Simulation summary

* Ag2MoO4 (Fd-3m): B3LYP cell volume per atom 15.3 Å3/atom [measured: volume = 14.45 Å³/atom (298 K, diffraction)]
* NaGe3P3 (Pmc21): DFT-LDA cell volume per atom 21.4 Å3/atom [measured: volume = 22.51 Å³/atom (93 K, diffraction)]
* β-K3AlF6 (I4/m): r2SCAN+D4 cell volume per atom 14.9 Å3/atom
* L12 Ni3Si: rVV10 cell volume per atom 10.9 Å3/atom
* NdTe2 (P4/nmm): AM05 cell volume per atom 29.7 Å3/atom [measured: volume = 29.30 Å³/atom (diffraction)]
* Ni3P (I-4): HSEsol cell volume per atom 10.5 Å3/atom [measured: volume = 10.98 Å³/atom (diffraction)]
* LiSrBO3 (P21/c): PBE0 cell volume per atom 11.8 Å3/atom [measured: volume = 11.64 Å³/atom (diffraction)]
* D022 TiAl3: vdW-DF3-opt2 cell volume per atom 15.7 Å3/atom